[HSE06 hybrid DFT] Ti2AlC MAX phase (P63/mmc): density of states within about 0.2 eV of the Fermi level = 0.239 states/eV per atom
[r2SCAN meta-GGA] B2 CoFe, +2.4% (110) biaxial strain: density of states within about 0.2 eV of the Fermi level = 0.311 states/eV per atom, mean Fermi velocity = 6.936 10⁵ m/s, spin polarisation near the Fermi level = -16.36 %, largest spin moment on one atom = 3.134 μB, energy relative to the unstrained cell = 15.95 meV/atom, mean in-plane stress, positive in tension = 8.995 GPa [observed: unstrained CoFe (Pm-3m): ordered moment = 2.9 μB (for Fe, ordered alloy, neutron diffraction and magnetometer)]
[GAM] yttrium palladium telluride (Y2PdTe) (R-3m): formation energy = -0.6 eV per atom
[DFT (PBEsol)] yttrium gold phosphide (YAuP2) (I-4m2): density of states within about 0.2 eV of the Fermi level = 0.359 states/eV per atom, mean Fermi velocity = 4.522 10⁵ m/s, Drude plasma energy (mean over directions) = 3.255 eV, Drude plasma energy (in the basal plane) = 3.380 eV, Drude plasma energy (along c) = 2.989 eV, resistivity times mean free path, ρλ (mean over directions) = 28.41 10⁻¹⁶ Ω m²
[r2SCAN+SOC] hafnium vanadium carbide (Hf3VC4) (I4/mmm), constrained to the Hf3TaC4 lattice: theoretical band gap = 0.0 eV
[MACE-MPA-0 (machine-learned potential)] MgGaAsO (Pca21): shear modulus (Hill average) = 26.70 GPa, Young's modulus (Hill average) = 70.98 GPa, Poisson's ratio (Hill average) = 0.329, longitudinal speed of sound in a polycrystal = 4.877 km/s, transverse speed of sound in a polycrystal = 2.460 km/s, elastic Debye temperature = 316.9 K
[r2SCAN meta-GGA] intermetallic Pt3Cu2 (R-3m), at a pressure of 8 GPa: volume = 14 Å³ per atom
[PET-OMat-S (machine-learned potential)] intermetallic Ni3Pb (I4/mmm): highest zone-centre vibration of the computed cell = 231.5 cm⁻¹
[DFT (PBEsol)] TlGaAl3As5 (Imm2): bulk modulus = 66 GPa
[BEEF-vdW] intermetallic CoAg7 (Fmmm): theoretical band gap = 0.0 eV
[N12] gallium aluminum arsenide (Ga2AlAs3) (I-4m2), +2% (001) biaxial strain: volume = 23 Å³ per atom
[HSE06 hybrid DFT] ordered In0.5Ga0.5N (P3m1), -2% [0001] uniaxial strain: theoretical smallest direct gap = 1.593 eV, energy relative to the unstrained cell = 4.707 meV/atom, uniaxial stress, positive in tension = -5.556 GPa [observed: In0.5Ga0.5N (alloy, wurtzite, P63mc): band gap = 1.75 eV (film, 295 K, optical absorption)]
[DFT (PBEsol)] LiYSSe (R3m): lowest optical phonon at the zone centre (negative if imaginary) = 136.5 cm⁻¹, mean lattice thermal conductivity at 300 K = 2.566 W/(m K), lattice thermal conductivity across the c axis at 300 K = 3.265 W/(m K), lattice thermal conductivity along the c axis at 300 K = 1.167 W/(m K), mean lattice thermal conductivity at 300 K with a single isotope of each element = 2.587 W/(m K)
[r2SCAN meta-GGA] Mo3WIr2Cu2 (C222): volume = 14 Å³ per atom
[RS-DDH] nickel rhenium oxide (NiRe2O8) (P-3m1), +3% (0001) biaxial strain: largest spin moment on one atom = 1.779 μB
[DFT (PBEsol)] Li4Sr3SnGeN6 (Cm): lowest optical phonon at the zone centre (negative if imaginary) = 43.59 cm⁻¹, mean electronic relative permittivity = 5.805, long-wavelength refractive index (mean over directions) = 2.409
[r2SCAN meta-GGA] barium cadmium oxide (BaCdO2) (P3121): highest zone-centre vibration of the computed cell = 551.4 cm⁻¹
[SevenNet-l3i5 (machine-learned potential)] strontium palladium iron germanide (SrPdFeGe2) (F222): highest zone-centre vibration of the computed cell = 199.1 cm⁻¹
[PET-MAD-S 1.6 (machine-learned potential)] NbWGeC3 (P3m1): volume = 13 Å³ per atom
[HSE12] Cd2Sn2AsP2Sb (C2): theoretical band gap = 0.8 eV
[DFT (PBEsol)] scandium indium aluminum nitride (Sc2InAlN4) (P2/m): static dielectric constant = 49
[optB88-vdW] intermetallic AgAuIn2 (Amm2) (remark: doubtful: it includes the strain energy of another functional's geometry): formation energy = -0.1 eV per atom
[HSE12s] wolframite InTaO4 (remark: without LO-TO splitting): highest zone-center phonon frequency = 853 cm⁻¹ [observed: highest zone-centre phonon = 829 cm⁻¹ (powder, Raman scattering)]
[HISS] intermetallic Pd2In3 (P-3m1), +2% [11-20] uniaxial strain: volume = 20 Å³ per atom